First-principles data

## manganese ditelluride (MnTe2) (space group Pa-3), -1.5% isotropic strain within the (110) plane
MACE-MPA-0 (machine-learned potential) results
V/N: 24.3 Å3/atom
measured: unstrained MnTe2 (Pa-3): volume 27.89 Å³/atom (diffraction)

## GaCN2 (space group P6_3/mmc)
PBEsol results
V/N: 10.8 Å3/atom

## Sr2PbSnO6 (space group Fm-3m)
PBEsol results
V/N: 14.2 Å3/atom

## FeCsTe2 (space group C2/c)
PET-OMat-S (machine-learned potential) results
V/N: 39.3 Å3/atom

## ZrMoIr2Si2 (space group Pmc21), at 8 GPa
PBE results
V/N: 14.8 Å3/atom

## SnInAg6 (space group P4/mmm)
LAK results
V/N: 20.7 Å3/atom

## ZnTlY3P4 (space group P-43m), -0.8% strain applied along the [111] axis
PBE results
V/N: 30.2 Å3/atom

## InAl3AsBi3 (space group Cm), +1.2% biaxial strain in the (001) plane
r²SCAN results
V/N: 31.4 Å3/atom

## Pb4C3Ge (space group Amm2)
MACE-MPA-0 (machine-learned potential) results
V/N: 21.8 Å3/atom

## Mo2VN3 (space group P-6m2)
PBE results
V/N: 9.7 Å3/atom

## Al3As2Sb (space group P3m1)
PBEsol results
V/N: 25.0 Å3/atom

## ordered SrHf0.5Zr0.5O3 (space group Pmm2), pressurized to 12 GPa
optB88-vdW results
remark: doubtful
V/N: 13.4 Å3/atom

## ZrWTiC2 (space group R3m)
PET-OMat-S (machine-learned potential) results
V/N: 12.9 Å3/atom

## ordered Mg0.5Zn0.5O (space group R-3m), +0.75% isotropic strain within the (0001) plane
PBEsol results
V/N: 9.8 Å3/atom

## PbGe (space group P6_3mc)
LDA results
V/N: 31.1 Å3/atom

## ordered Hf0.75Ti0.25O2 (space group P-4m2)
PET-OMat-S (machine-learned potential) results
V/N: 11.0 Å3/atom

## ordered PbZr0.5Ti0.5O3 (space group Pmm2)
PBE results
V/N: 14.3 Å3/atom

## ReMoC2Te2 (space group P2/m)
PBE results
V/N: 18.0 Å3/atom

## CsSrBr3 (space group Pnma)
r²SCAN results
V/N: 39.3 Å3/atom

## PbGaAu4 (space group R3)
SevenNet-l3i5 (machine-learned potential) results
V/N: 20.9 Å3/atom

## NiPtRu2 (space group P3m1), -1% isotropic strain within the (0001) plane
PBEsol results
V/N: 13.0 Å3/atom

## Mn4Mg3O7 (space group Immm), -2.4% isotropic strain within the (100) plane
PBEsol results
V/N: 9.7 Å3/atom

## manganese disulfide (MnS2) (space group Pa-3), FM
LDA results
V/N: 13.1 Å3/atom

## 1T-tin(IV) sulfide, -2% strain applied along the [11-20] axis
PBE+rVV10L results
V/N: 23.4 Å3/atom